Calculated properties

Calculations on BaFeSi4O10 (space group P4/ncc) with vdW-DF3-opt2 yield a formation energy of -2.74 eV per atom.

Calculations on Ca4PrO10B3 (space group Cm) with r2SCAN+D4 yield a formation energy of -3.23 eV per atom.

As measured, ScB2 (P6/mmm) has a formation enthalpy of -1.061 eV/atom (AlB2 type, solution calorimetry). With vdW-DF2, we obtain for AlB2-type ScB2 a formation energy of -0.76 eV per atom.

Measurements on InSe (R3m) find a formation enthalpy of -118 kJ/mol (rhombohedral, 298 K). With PBE0, we obtain for γ-InSe (space group R3m) a formation energy of -0.66 eV per atom.

As measured, NiZr (Cmcm) has a formation enthalpy of -97.1 kJ/mol (powder, calorimetry). With rVV10, we obtain for B33 NiZr a formation energy of -0.47 eV per atom.

In the lab, Cu3SbSe3 (Pnma) shows a formation enthalpy of -164 kJ/mol, or -0.243 eV per atom (at 298 K, by electromotive force measurements). Calculations on bytízite (Cu3SbSe3) with GGA-PBE yield a formation energy of -0.13 eV per atom.

With revPBE, we obtain for cubic perovskite MnKF3 a formation energy of -2.51 eV per atom.

Experiment gives LiB3O5 (Pna21) a formation enthalpy of -2335.9 kJ/mol (orthorhombic, 298 K). Calculations on LBO (LiB3O5) (space group Pna21) with r2SCAN0 yield a formation energy of -2.64 eV per atom.

In experiments on CaH2 (Pnma), the formation enthalpy is -186.2 kJ/mol (298 K). Calculations on cotunnite-type CaH2 (space group Pnma) with HSEsol yield a formation energy of -0.67 eV per atom.

With vdW-DF3-opt2, we obtain for C15 LaPt2 (space group Fd-3m) a formation energy of -1.10 eV per atom.

Calculations on L12 AlZr3 with GGA-PBEsol yield a formation energy of -0.32 eV per atom.

In the lab, Gd2O3 (Ia-3) shows a formation enthalpy of -1817 kJ/mol. Calculations on bixbyite Gd2O3 with vdW-DF2 yield a formation energy of -3.82 eV per atom.